First-principles data

compound  space group  system  theory  atomic volume [A^3/atom]  experiment
orthorhombic Os$_{2}$B$_{3}$C  Pmn2$_{1}$, No. 31  at 8 GPa  PET-MAD-S 1.6 (machine-learned potential)  8.7  -
orthorhombic CoFe  Imma, No. 74  started as Imma  PET-OMat-S (machine-learned potential)  11.4  CoFe (Pm-3m): volume = 11.66 Å³/atom (diffraction)
gold  -  -  vdW-DF2  20.7  volume = 16.88 Å³/atom (293 K, diffraction)
orthorhombic Re$_{3}$Co$_{5}$  Pmm2, No. 25  +1.2% biaxial strain in the (010) plane  PET-OMat-S (machine-learned potential)  12.7  -
2H-tungsten diselenide  -  +2.4% biaxial strain in the (0001) plane  LDA  20.2  unstrained WSe2 (P63/mmc): volume = 20.26 Å³/atom (diffraction)
TaNb5N6  Pmm2  -  PET-OMAD-S (machine-learned potential)  10.7  -
HfTaC2  P2/m  +1.2% uniaxial strain along [100]  GGA-PBE  11.9  -
monoclinic CdSn$_{2}$O$_{3}$  C2/m, No. 12  +1.2% uniaxial strain along [010]  PET-OMAD-S (machine-learned potential)  17.7  -
B4Ge  R-3m  -  GGA-PBEsol  9.5  -
KI  Fm-3m  -  SevenNet-0 (machine-learned potential)  46.7  volume = 44.09 Å³/atom (diffraction)
orthorhombic silica  C222$_{1}$, No. 20  +1% uniaxial strain along [001]  WC  15.8  unstrained SiO2 (C2221): volume = 15.08 Å³/atom (diffraction)
SiGe7  Pmm2  +0.5% biaxial strain in the (001) plane  LDA  21.7  -
cubic RuSi$_{2}$  Fm$\bar{3}$m, No. 225  -  GGA-PBE  15.3  -
trigonal Lu$_{2}$AlN$_{3}$  P$\bar{3}$m1, No. 164  at 3 GPa  SevenNet-l3i5 (machine-learned potential)  11.6  -
orthorhombic Mg$_{3}$ZnO$_{4}$  Cmmm, No. 65  +0.5% uniaxial strain along [100]  MACE-MPA-0 (machine-learned potential)  9.8  -
tetragonal CuSnO$_{2}$  P4mm, No. 99  -  PBE+D3(BJ)  15.4  -
NiFe  Pm-3m  -  GGA-PBE  11.7  NiFe (P4/mmm): volume = 11.49 Å³/atom (diffraction)
trigonal PbSnBi$_{2}$  P3m1, No. 156  +0.75% biaxial strain in the (0001) plane  GGA-PBE  39.1  -
HgBe7Te8  Pm  -  r²SCAN  24.2  -
monoclinic Ge$_{3}$Si$_{3}$N$_{8}$  Pm, No. 6  -0.75% biaxial strain in the (100) plane  PET-MAD-S 1.6 (machine-learned potential)  11.2  -
ruthenium  -  +3% biaxial strain in the (10-10) plane  GFN1-xTB (tight binding)  14.7  unstrained Ru (P63/mmc): volume = 13.57 Å³/atom (diffraction)
Sr2SeSO2  Cc  -  PBE+D4  21.7  -
cubic perovskite barium titanate  -  +1% uniaxial strain along [110]  PET-OMAD-S+D3(BJ) (machine-learned potential)  12.4  unstrained BaTiO3 (Pm-3m): volume = 12.87 Å³/atom (diffraction)
cubic CoNi  Pm$\bar{3}$m, No. 221  -  GGA-PBEsol  10.5  -
monoclinic InBAl$_{2}$N$_{4}$  Cm, No. 8  -  vdW-DF2  11.3  -
tetragonal CsPbFBr$_{2}$  P4/mmm, No. 123  -1.5% uniaxial strain along [110]  LDA  32.2  -
orthorhombic La$_{2}$FeNiGa$_{4}$  Amm2, No. 38  -  PET-OMat-S (machine-learned potential)  20.3  -
W2TiMoSe8  Pmm2  at 1.5 GPa  GFN1-xTB (tight binding)  18.4  -
hexagonal Re$_{3}$N$_{2}$S$_{3}$  P$\bar{6}$2m, No. 189  -  GGA-PBE  12.8  -
monoclinic Zn$_{2}$Hg$_{2}$Se$_{3}$Te  Pm, No. 6  +2.4% uniaxial strain along [100]  r²SCAN  27.7  -
orthorhombic HfTi$_{2}$Si$_{3}$  Cmmm, No. 65  at 4 GPa  PET-OMat-S (machine-learned potential)  15.3  -
trigonal In$_{3}$GaN$_{4}$  P3m1, No. 156  +1% biaxial strain in the (0001) plane  GGA-PBEsol  14.7  -